At the PET-OMat-S (machine-learned potential) level, grattarolaite (Fe3PO7) (+2.4% biaxial strain parallel to (0001)) (remark: not the ground state) shows a V/N of 12.4 Å^3/atom. In the lab, unstrained Fe3PO7 (R3m) shows a volume of 11.54 Å³/atom (diffraction).
At the DFT-PBEsol level, Na2ZnBr4 (Pnma, No. 62) shows a V/N of 29.5 Å^3/atom. As measured, it has a volume of 29.81 Å³/atom (diffraction).
According to PET-OMat-S (machine-learned potential), Mg2HgZnS4 (Cm, No. 8) has a Hill shear modulus of 20.88 GPa and an aggregate Young's modulus Y (VRH) of 55.70 GPa.
At the r²SCAN+D3(BJ) level, ordered In0.5Ga0.5Te (P-6m2, No. 187) shows a calculated smallest valence-to-conduction band gap at the same k-point of 0.858 eV.
At the PET-OMat-S (machine-learned potential) level, PdMnSbBi (P3m1, No. 156) (+1.5% biaxial strain parallel to (0001)) shows a V/N of 22.5 Å^3/atom.
According to DFT-r2SCAN, Rb3Fe2F7 (I4/mmm, No. 139) has a net magnetization of 0.00 Bohr magnetons per atom.
According to SevenNet-l3i5 (machine-learned potential), In2PAs (P3m1) has a V/N of 28.0 Å^3/atom.
According to r²SCAN+rVV10, Mg2SSe (P-4m2) (+2% biaxial strain in the (001) plane, other dimensions held) has a calculated smallest valence-to-conduction band gap at the same k-point of 3.312 eV.
According to PET-OMat-S (machine-learned potential), TiHf2VO8 (Pmmm, No. 47) (remark: without LO-TO splitting) has an ω_max(Γ) of 782 cm^-1.
At the DFT-PBE level, HfTa3C2N2 (P3m1, No. 156) (-2.4% uniaxial strain parallel to [0001]) shows a length of lattice vector a of 3.107 Å, a lattice parameter c of 11.09 Å, a crystallographic density D_x of 13.85 g/cm^3, a mean nearest-neighbour (NN) spacing of 2.256 Å, a minimum distance from C to its nearest neighbors of 2.223 Å and a d_max from C to its first coordination shell of 2.294 Å.
According to DFT-PBEsol, hexagonal-diamond Ge (P63/mmc) has a Hill shear modulus of 47.15 GPa, an aggregate Young's modulus Y (VRH) of 114.1 GPa, a C11 of 135.4 GPa, a C12 of 36.50 GPa, a C13 of 23.56 GPa and a C33 of 153.0 GPa. In experiments on Ge (Fd-3m), the shear modulus is 54.6 GPa and the Young's modulus is 130 GPa.
At the DFT-PBE level, Y2ScGaN4 (P2/m, No. 10) (remark: doubtful: it includes the strain energy of another functional's geometry) shows an E_form of -1.23 eV/atom.
According to revPBE, Cr2MoO9 (P4/mmm) has a largest atomic spin magnetic moment of 0.296 μB.
According to DFT-PBE, a two-dimensional (2D) nanosheet of BeSiCSe has a mean nearest-neighbour (NN) spacing of 1.949 Å, a geometric thickness (center to center of the outermost atoms) of 3.273 Å, a length of lattice vector a of 3.335 Å and an average Se-site bond length (3 nearest neighbors) of 2.392 Å.
According to GFN1-xTB (tight binding), Ga5AlN6 (Cm, No. 8) (+0.8% biaxial strain parallel to (010)) has a V/N of 12.9 Å^3/atom.
According to DFT-PBE, CoPt2NiSi4 (Pm, No. 6) has an E_form of -0.59 eV/atom.
At the DFT (LDA) level, tetragonal silver iodide (P4/nmm, No. 129) shows a calculated smallest valence-to-conduction band gap at the same k-point of 1.007 eV. Experimentally, AgI (P63mc) has a band gap of 2.8 eV.
At the DFT (LDA) level, PdAg3Au2Sn2 (Pm) shows a DOS within ~0.2 eV of E_F of 0.303 states/eV per atom.
According to MS2, iron disulfide (FeS2) (Pnnm, No. 58) (in the unit cell of FeSe2) has a calculated E_g of 1.02 eV.
According to SevenNet-l3i5 (machine-learned potential), Mg3Zn5O8 (Pm) (Pm order with 46% unlike pairs) has a V/N of 12.3 Å^3/atom.
According to WC, Sn3Zn3As4 (P-42m, No. 111) (remark: doubtful) has a DOS within ~0.2 eV of E_F of 0.255 states/eV per atom.
At the LAK level, tetragonal silver gallium sulfide (remark: doubtful: it includes the strain energy of another functional's geometry) shows an energy relative to the Pmn21 phase of -117.3 meV atom⁻¹.
According to DFT-PBEsol, B2AsSb (P-4m2) (remark: without LO-TO splitting) has an ω_max(Γ) of 674 cm^-1.
According to PBE0, MnZnSe2 (P3m1, No. 156) (-2.4% biaxial strain parallel to (11-20)) has a largest atomic spin magnetic moment of 4.482 μB.
At the DFT (LDA) level, BaAl2SnO6 (P4/mmm, No. 123) shows a DOS within ~0.2 eV of E_F of 0.207 states/eV per atom.
At the DFT-PBE level, CoAg2Al2 (R-3m) (spins alternating (0001) planes) shows a V/N of 15.2 Å^3/atom.
According to GW (G0W0 from PBE), ordered In0.5Al0.5P (P-4m2, No. 115) (-0.5% biaxial strain parallel to (001)) has a calculated smallest valence-to-conduction band gap at the same k-point of 2.299 eV. In experiments on In0.5Al0.5P (alloy, F-43m), the smallest direct gap is 2.61 eV (film, 6e+17 carriers per cm³, p-type cladding layer in laser structure, photoreflectance).
At the PBE+U level, HfZnO3 (R32, No. 155) (uniaxially strained by +2.25% along [0001], zero transverse strain) shows a m_e* of 0.37 m_0.
According to PET-MAD-S 1.6 (machine-learned potential), KTlCl2 (P-3m1, No. 164) (in the unit cell of KTlBr2) has a softest optical mode frequency at q = 0 (negative if unstable) of 12.80 cm^-1.
According to DFT (LDA), zinc silicon nitride (ZnSiN2) (R3m, No. 160) has an orientationally averaged effective hole mass (harmonic average) of 0.621 m_0.
According to DFT-PBEsol, copper scandium oxide (CuScO2) (P4/mmm, No. 123) (remark: doubtful) has an average Sc-site bond length (4 nearest neighbors) of 2.374 Å.
According to DFT-PBE, La2PbHfO6 (R-3) (+1.5% biaxial strain in the (0001) plane) has a strain-induced change in total energy of 5.650 meV atom⁻¹ and an avg. in-plane stress (+ = tension) of 3.797 GPa.